First-principles data

Calculations on rutile iridium oxide with RPBE (remark: without LO-TO splitting) yield an ω_max(Γ) of 704 cm⁻¹. Measurements on it find a highest zone-centre phonon of 752 cm⁻¹ (rutile, A1g, highest of Raman-active modes only, Raman scattering). With PET-OMat-S (machine-learned potential), we obtain for L12 Pt3Mn (space group Pm-3m) (remark: without LO-TO splitting) an ω_max(Γ) of 196 cm⁻¹. Calculations on monoclinic calcium carbide-II with DFT-PBE (remark: without LO-TO splitting) yield an ω_max(Γ) of 1875 cm⁻¹. Measurements on CaC2 (C2/c) find a highest zone-centre phonon of 1874 cm⁻¹ (powder, Raman). Calculations on LaAgCoGe2 (space group I-4m2) with PET-OMat-S (machine-learned potential) (remark: without LO-TO splitting) yield an ω_max(Γ) of 218 cm⁻¹. With DFT-PBE, we obtain for BaCaCd4Sb4 (space group P2/m) (remark: without LO-TO splitting) an ω_max(Γ) of 146 cm⁻¹. With PET-MAD-S 1.6 (machine-learned potential), we obtain for tetragonal tungsten disilicide (space group I4/mmm) (ε_biax = -3.6% in the (001) plane, all other strains zero) (remark: without LO-TO splitting) an ω_max(Γ) of 482 cm⁻¹. Experiment gives WSi2 (I4/mmm) a highest zone-centre phonon of 450 cm⁻¹ (film, Raman scattering). Calculations on dhcp aluminum with DFT-PBE (remark: without LO-TO splitting) yield an ω_max(Γ) of 314 cm⁻¹. Calculations on lithium bismuthide (Li3Bi) (space group P6_3/mmc) (uniaxial ε_[0001] = -2.4%, ε_⊥ = 0) with DFT-PBE (remark: without LO-TO splitting) yield an ω_max(Γ) of 424 cm⁻¹. With PET-OMat-S (machine-learned potential), we obtain for In2GaSbN4 (space group Cm) (remark: without LO-TO splitting) an ω_max(Γ) of 585 cm⁻¹. Calculations on LiAuS (space group P6_3/mmc) with PET-MAD-S 1.6 (machine-learned potential) (remark: without LO-TO splitting) yield an ω_max(Γ) of 246 cm⁻¹. Calculations on Li2Ga2Se3Te (space group P3m1) with PBE+D3(BJ) (remark: without LO-TO splitting) yield an ω_max(Γ) of 415 cm⁻¹. With PET-OMat-S (machine-learned potential), we obtain for Li2BiNbSe6 (space group P4/m) (remark: without LO-TO splitting) an ω_max(Γ) of 190 cm⁻¹. Calculations on Fe3Co2Ni (space group P-3m1) with EAM (force field) (remark: without LO-TO splitting) yield an ω_max(Γ) of 286 cm⁻¹. Calculations on fluorite-type cobalt disilicide (space group Fm-3m) (-1% (001) biaxial strain) with DFT-PBEsol (remark: without LO-TO splitting) yield an ω_max(Γ) of 354 cm⁻¹. With DFT-PBE, we obtain for cubic perovskite SrNbO3 (space group Pm-3m) (-1.5% uniaxial strain parallel to [110]) (remark: without LO-TO splitting) an ω_max(Γ) of 599 cm⁻¹. Calculations on SnPbSi6 (space group R3m) with DFT-PBE (remark: without LO-TO splitting) yield an ω_max(Γ) of 427 cm⁻¹.